Cs2NaFe(CN)6 (P21/c): calculated and measured properties

Volume: experiment: 19.83 Å³/atom (diffraction) | calculated: r2SCAN meta-GGA 19.63 Å³/atom